compound & symmetry & system & method & remark & magnetization M [μB/atom] & experiment \\
\hline
L10 iron platinum & - & +1.6% biaxial strain in the (001) plane, other dimensions held & GGA-PBE & - & 1.68 & unstrained FePt (P4/mmm): net moment 1.7 μB/atom \\
Mn₂ScInO₆ & P3̄m1 & -2.4% biaxial strain in the (0001) plane & GGA-PBEsol & - & 0.72 & - \\
pyrophanite (MnTiO₃) & - & - & GGA-PBEsol & not the ground state & 1.00 & - \\
Ti₂MoHfO₈ & Cmm2 & - & GGA-PBEsol & - & 0.17 & - \\
Ni₃Fe & P4/mmm & - & GGA-PBE & - & 1.08 & Fe0.25Ni0.75 (Pm-3m): saturation moment per atom 1.22 μB (single crystal, 300 K, atomically ordered, volume magnetization) \\
Fe4SbAs & P4mm & - & GGA-PBE & - & 1.18 & - \\
Mn₂FeAgO₆ & R3 & - & HSE & - & 0.10 & - \\
HfMnCu₂S₄ & I4̄2m & - & GGA-PBEsol & not the ground state & 0.62 & - \\
1T-MnLi₂O₂ & - & - & GGA-PBE & - & 1.00 & - \\
ordered MnIrSn₀.₅Si₀.₅ & Pmn2₁ & -1% biaxial strain in the (001) plane & GGA-PBE & - & 1.24 & - \\
VGaTe₄ & P2/m & - & PBE+D3(BJ) & - & 0.00 & - \\
AlFe₂Mo & I4/mmm & - & GGA-PBE & - & 0.00 & - \\
AgNi₂Pt₆Fe₃ & C2/m & +1.2% biaxial strain in the (010) plane & GGA-PBE & - & 1.12 & - \\
PbCr₇O₁₂ & R3̄ & - & r²SCAN & - & 1.00 & - \\
Co5PdGe2Si & Amm2 & at 3 GPa & GGA-PBEsol & - & 0.43 & - \\
Co₄B₃ & C2/c & +1% uniaxial strain along [100], other dimensions held & GGA-PBEsol & - & 0.14 & - \\